First-principles data

Q: What does DFT-r2SCAN give for Sr2Bi2S7 (#74) (pressurized to 4 GPa)?
A: The volume is 24.8 Å³/atom.

Q: What does DFT-r2SCAN give for Ba4BiO6 (#167) ((10-10) plane strained biaxially by +2.4%)?
A: The volume is 19.6 Å³/atom.

Q: What does DFT-r2SCAN give for LaZnAlGaPb (#99)?
A: The volume is 22.9 Å³/atom.

Q: What does DFT-r2SCAN give for CeCu2Pb2 (#139)?
A: The volume is 23.0 Å³/atom.

Task: estimate the DFT-PBEsol result for K3SeO4F (I4/mcm).
Answer: volume 16.7 Å³/atom

Task: estimate the DFT-r2SCAN result for Ag12CuAu (#65).
Answer: volume 16.9 Å³/atom

Task: estimate the SevenNet-0 (machine-learned potential) result for RuNi3Ag3Al (#160).
Answer: volume 14.2 Å³/atom

Task: estimate the DFT-PBEsol result for Na2Cd2GeSn (P-6m2).
Answer: volume 23.0 Å³/atom

Task: estimate the PET-OMat-S (machine-learned potential) result for Co5Cu (#10) ((010) plane strained biaxially by +1.5%).
Answer: volume 11.2 Å³/atom

Q: What does SOGGA give for tantalum diarsenide (#12)?
A: The volume is 17.5 Å³/atom.

Task: estimate the DFT-PBEsol result for Pt7Co (#139) (remark: not the ground state).
Answer: volume 14.6 Å³/atom

Q: What does DFT-r2SCAN give for In4AlN4Sb (#160) ((0001) plane strained biaxially by -2%)?
A: The volume is 17.2 Å³/atom.

Q: What does DFT-PBEsol give for Zr3Ta5N6 (#12)?
A: The volume is 12.3 Å³/atom.

Q: What does DFT-PBEsol give for Sc2MnAgC (#123)?
A: The volume is 15.4 Å³/atom.

Q: What does DFT-PBEsol give for YLu5Ru4Ni2 (#139)?
A: The volume is 17.7 Å³/atom.

Task: estimate the SOGGA result for Lu2S2Te (#164).
Answer: volume 24.1 Å³/atom

Q: What does DFT-r2SCAN give for NiAg5 (#65)?
A: The volume is 16.1 Å³/atom.

Task: estimate the DFT (LDA) result for CsRbK4I6 (#12).
Answer: volume 41.6 Å³/atom

Task: estimate the PET-OMat-S (machine-learned potential) result for V2Cr2Al5 (#71) ((001) plane strained biaxially by -1%).
Answer: volume 13.9 Å³/atom

Task: estimate the DFT-PBEsol result for stibivanite-2M (Sb2VO5) (moments aligned ferromagnetically).
Answer: volume 14.5 Å³/atom
In the lab, Sb2VO5 (C2/c) shows a volume of 14.76 Å³/atom (diffraction).

Q: What does r²SCAN+D3(BJ) give for Sn3S4Te2 (P3m1)?
A: The volume is 25.9 Å³/atom.

Task: estimate the DFT-HSE06 result for SnCl2F (#139) (pressurized to 2 GPa).
Answer: volume 28.5 Å³/atom

Q: What does r²SCAN+D3(BJ) give for C18H10Te4 (P-1) (at 1.5 GPa)?
A: The volume is 11.8 Å³/atom.

Q: What does PET-OMat-S (machine-learned potential) give for wolframite-type nickel(II) tungstate (pressurized to 6 GPa)?
A: The volume is 10.8 Å³/atom.
Experiment gives NiWO4 (P2/c) at ambient pressure a volume of 10.65 Å³/atom (diffraction).

Task: estimate the SevenNet-0 (machine-learned potential) result for Ti3HfO (Pm-3m).
Answer: volume 15.3 Å³/atom

Q: What does EAM (force field) give for FeNi5 (#65) (+4.5% axial strain in the [001] direction)?
A: The volume is 11.2 Å³/atom.

Q: What does HSE06+D3(BJ) give for C14H14N4O4 (#2) (pressurized to 1 GPa) (remark: doubtful: the cell isn't fully relaxed)?
A: The volume is 8.8 Å³/atom.
When C14H14N4O4 (P-1) at ambient pressure is measured, the volume is 9.93 Å³/atom (298 K, diffraction).

Q: What does DFT-HSE06 give for TiHfCr (Imma)?
A: The volume is 16.6 Å³/atom.

Task: estimate the DFT-PBEsol result for neptunium tetrabromide (#141) ((100) plane strained biaxially by +1.5%).
Answer: volume 30.5 Å³/atom

Q: What does rVV10 give for C4N5S3 (P-1) (at 4 GPa)?
A: The volume is 11.9 Å³/atom.
Experimentally, C4N5S3 (P-1) at ambient pressure has a volume of 14.26 Å³/atom (293 K, diffraction).

Task: estimate the PBEsol+D3 result for Li2HgSiS2Se2 (#42).
Answer: volume 21.3 Å³/atom

Q: What does DFT-r2SCAN give for CrB-type LaGa?
A: The volume is 28.0 Å³/atom.